| Formula | Symmetry | Case | Functional | Theoretical band gap Eg [eV] | experimental value |
|---|---|---|---|---|---|
| Sc6TeO12 | #148 | - | TM | 4.0 | - |
| WMo4Al | #2 | - | HISS | 0.0 | - |
| CsLiPbSe2 | #12 | - | HSE06 hybrid DFT | 2.2 | - |
| body-centered cubic Au | - | (311)-oriented surface, 6.4 Å slab | HSE06 hybrid DFT | 0.0 | bulk Au (Fm-3m): band gap 0 eV (a metal, no gap) |
| Y2Co3Ge | #194 | (10-10)-oriented surface, 13.4 Å slab | HSE12s | 0.0 | - |
| TiPdAl | P63/mmc | (10-10) surface, 3.8 Å film | r2SCAN meta-GGA | 0.0 | - |
| Ta8Rh | #139 | (110)-oriented surface, 13.6 Å slab | HSE06 hybrid DFT | 0.0 | - |
| NbGeAs | #129 | (100)-oriented surface, 7.1 Å slab | HSE06 hybrid DFT | 0.0 | - |
| ScPd2Sn | - | (10-10) surface slab, thickness t ≈ 12 Å (ordered-cell indices), Ni substitution at the outermost Pd sites | HSE06 hybrid DFT | 0.0 | - |
| Hf6ZrTi2 | #191 | - | HSE06 hybrid DFT | 0.0 | - |
| beta-PtO2 | #58 | (001)-oriented surface, 4.7 Å slab | TASK | 0.0 | PtO2 (P-3m1): band gap 1.8 eV (nanostructure, quoted from Jin et al.) |
| ZrW2O8 | P-3m1 | sheet, 1 layer | HSE06+D3(BJ) | 5.0 | bulk ZrW2O8 (P213): band gap 4.0 eV |
| Hf2SnN4 | #63 | - | HSE06 hybrid DFT | 1.5 | - |
| La2ScAg | P4mm | - | MS-B86bl | 0.0 | - |
| CoNiCu3 | #160 | (11-20)-oriented surface, 7.4 Å slab | DFT (PBEsol) | 0.0 | - |
| CoNi2Se4 | #12 | - | BEEF-vdW | 0.0 | - |